Ga2AlP3 in P-4m2, no. 115, neutral vacant Ga site (site 2 of 3), calculated in a cell of 48 atoms by DD-r²SCANH (remark: doubtful: the moment doesn't fit the electron count, so bands are partly filled on this k-mesh) -> calculated widest band gap in the vicinity of the Fermi level 1.404 eV, calculated energy gap between occupied and unoccupied states 0.000 eV, net spin magnetic moment per cell 0.750 μ_B, maximum local spin moment 0.115 μ_B
Pb3TiO5 in P2_1, no. 4 by DD-r²SCANH -> calculated widest band gap in the vicinity of the Fermi level 4.278 eV, calculated energy gap between occupied and unoccupied states 4.278 eV
GdWO4Cl in C2/m by HISS -> calculated widest band gap in the vicinity of the Fermi level 5.074 eV, calculated energy gap between occupied and unoccupied states 5.074 eV, maximum local spin moment 6.939 μ_B
Ca2LaRuO6 in R-3, no. 148, Fe incorporated on the Ru sublattice, 1 of 4 replaced by DFT-HSE06 -> calculated widest band gap in the vicinity of the Fermi level 1.877 eV, calculated energy gap between occupied and unoccupied states 1.877 eV, net spin magnetic moment per cell 12 μ_B, maximum local spin moment 2.997 μ_B
hexagonal CsCdBr3, Hg incorporated on the Cd sublattice, 1 of 12 replaced by PBEsol+D3 -> calculated widest band gap in the vicinity of the Fermi level 2.707 eV, calculated energy gap between occupied and unoccupied states 2.707 eV; vs experimental value: undoped CsCdBr3 (P63/mmc): optical gap = 4.1 eV (experimental value quoted from earlier work)
CsScMnBr6 in P312, no. 149, Cl incorporated on the Br sublattice, with 16.7% chlorine by rSCAN -> calculated widest band gap in the vicinity of the Fermi level 3.071 eV, calculated energy gap between occupied and unoccupied states 3.071 eV
ordered PtS0.5Se1.5, neutral vacant Se site (site 1 of 6) in a sheet, calculated in a cell of 36 atoms by DFT-r2SCAN -> calculated widest band gap in the vicinity of the Fermi level 0.665 eV, calculated energy gap between occupied and unoccupied states 0.665 eV
BeHg2Te3 in P3m1 by HSEsol -> calculated widest band gap in the vicinity of the Fermi level 0.548 eV, calculated energy gap between occupied and unoccupied states 0.548 eV
Al2B4N5As in Cm, no. 8, Ga incorporated on the Al sublattice (site 1 of 2), 1 of 8 replaced by DFT-HSE06 -> calculated widest band gap in the vicinity of the Fermi level 0.631 eV, calculated energy gap between occupied and unoccupied states 0.631 eV
Ga3AlPAs3 in Pmm2, Sn substituting for Ga (next to 3 As and 1 P), 1 in 12 by PBEsol+D3(BJ) -> calculated widest band gap in the vicinity of the Fermi level 0.706 eV, calculated energy gap between occupied and unoccupied states 0.000 eV
CaC4O4 in I4_1/amd, no. 141, neutral vacant C site (2-fold site), calculated in a cell of 36 atoms by DFT-PBEsol -> calculated widest band gap in the vicinity of the Fermi level 1.259 eV, calculated energy gap between occupied and unoccupied states 1.259 eV
brownmillerite-type Sr2In2O5, Mn incorporated on the In sublattice (6-fold site), 1 of 8 replaced by DSH -> calculated widest band gap in the vicinity of the Fermi level 4.226 eV, calculated energy gap between occupied and unoccupied states 4.226 eV, net spin magnetic moment per cell 4 μ_B, maximum local spin moment 3.643 μ_B
Mg2C3 in C2/m, no. 12 by HSE12 -> calculated widest band gap in the vicinity of the Fermi level 2.629 eV, calculated energy gap between occupied and unoccupied states 2.629 eV
rhombohedral double perovskite Ba2BiTaO6, W incorporated on the Ta sublattice, 1 of 4 replaced by DFT-HSE06 -> calculated widest band gap in the vicinity of the Fermi level 1.614 eV, calculated energy gap between occupied and unoccupied states 1.316 eV, net spin magnetic moment per cell 1 μ_B, maximum local spin moment 0.731 μ_B; vs experimental value: Ba2BiTaO6 (R-3): band gap = 3.2 eV (film, 40 nm, optical absorption)
BiTeO4 in P1 by DFT-HSE06 -> calculated widest band gap in the vicinity of the Fermi level 3.951 eV, calculated energy gap between occupied and unoccupied states 3.951 eV
ordered Sn0.125Si0.875C in Fmm2, no. 42, P incorporated on the Si sublattice (site 1 of 3), 1 of 14 replaced by DFT-HSE06 -> calculated widest band gap in the vicinity of the Fermi level 2.115 eV, calculated energy gap between occupied and unoccupied states 0.000 eV
Sr2InTaO6 in C2/m, no. 12, Se incorporated on the O sublattice (3-fold site), 1 of 24 replaced by DFT-PBEsol -> calculated widest band gap in the vicinity of the Fermi level 2.935 eV, calculated energy gap between occupied and unoccupied states 2.935 eV; vs experimental value: undoped Sr2InTaO6 (P21/c): band gap = 3.84 eV (powder, diffuse reflectance)
chalcopyrite CuAlS2 in I-42d, no. 122 by HSE12s -> calculated widest band gap in the vicinity of the Fermi level 3.309 eV, calculated energy gap between occupied and unoccupied states 3.309 eV; vs experimental value: band gap = 3.5 eV (chalcopyrite)
Ga3As2Sb in P-4m2, no. 115 by DFT-HSE06 -> calculated widest band gap in the vicinity of the Fermi level 0.783 eV, calculated energy gap between occupied and unoccupied states 0.783 eV
Ag2CdGeSe2Te2 in C2, no. 5 by DFT-HSE06 -> calculated widest band gap in the vicinity of the Fermi level 0.740 eV, calculated energy gap between occupied and unoccupied states 0.740 eV
MgCu2SiS2Se2 in Fmm2, no. 42 by WC -> calculated widest band gap in the vicinity of the Fermi level 1.130 eV, calculated energy gap between occupied and unoccupied states 1.130 eV
ordered Ga0.125Al0.875N in Fmm2, no. 42, neutral vacant Al site (site 2 of 4), calculated in a cell of 48 atoms by HSE12 -> calculated widest band gap in the vicinity of the Fermi level 3.488 eV, net spin magnetic moment per cell 1 μ_B, maximum local spin moment 0.522 μ_B
MgPb3Sn2S6 in P3m1, no. 156, Cl incorporated on the S sublattice (site 6 of 6), 1 of 18 replaced by DFT-r2SCAN (remark: doubtful: the moment doesn't fit the electron count, so bands are partly filled on this k-mesh) -> calculated widest band gap in the vicinity of the Fermi level 0.275 eV, calculated energy gap between occupied and unoccupied states 0.000 eV
ordered Mg0.25Cd0.25Zn0.5O in P-42m, no. 111 by DD-r²SCANH -> calculated widest band gap in the vicinity of the Fermi level 3.299 eV, calculated energy gap between occupied and unoccupied states 3.299 eV
chalcopyrite CuGaTe2 in I-42d, Ge substituting for Cu, 1 in 16 by r²SCAN+rVV10 -> calculated widest band gap in the vicinity of the Fermi level 0.660 eV, calculated energy gap between occupied and unoccupied states 0.000 eV; vs experimental value: undoped CuGaTe2 (chalcopyrite, I-42d): band gap = 1.23 eV
Sr2NbN3 in C2/c by B1WC -> calculated widest band gap in the vicinity of the Fermi level 3.429 eV, calculated energy gap between occupied and unoccupied states 3.429 eV
ordered Cd0.8Hg0.2S0.8Te0.2 in Cm, no. 8 by LMBJ -> calculated widest band gap in the vicinity of the Fermi level 1.308 eV, calculated energy gap between occupied and unoccupied states 1.308 eV
γ-GaSe in R3m, no. 160 by HSEsol -> calculated widest band gap in the vicinity of the Fermi level 1.504 eV, calculated energy gap between occupied and unoccupied states 1.504 eV; vs experimental value: band gap = 2.1 eV (Photoluminescence)
CaTiP2O8 in C2/m, no. 12, neutral vacant P site, calculated in a cell of 36 atoms by DFT-HSE06 -> calculated widest band gap in the vicinity of the Fermi level 3.143 eV, calculated energy gap between occupied and unoccupied states 3.143 eV, net spin magnetic moment per cell 1 μ_B, maximum local spin moment 0.314 μ_B
Bi3SbS3Te3 in Cm, no. 8, neutral interstitial Cu atom, calculated in a cell of 30 atoms by HSE06+D3(BJ) (remark: doubtful) -> calculated widest band gap in the vicinity of the Fermi level 0.867 eV, net spin magnetic moment per cell 0.000 μ_B, maximum local spin moment 0.000 μ_B
Bi3TaO7 in C2221, Ti substituting for Ta, 1 in 4 by DFT-r2SCAN -> calculated widest band gap in the vicinity of the Fermi level 2.555 eV, calculated energy gap between occupied and unoccupied states 0.000 eV
MgS in P4_2/mnm, no. 136, As incorporated on the S sublattice, 1 of 16 replaced by DD-r²SCANH (remark: doubtful) -> calculated widest band gap in the vicinity of the Fermi level 2.657 eV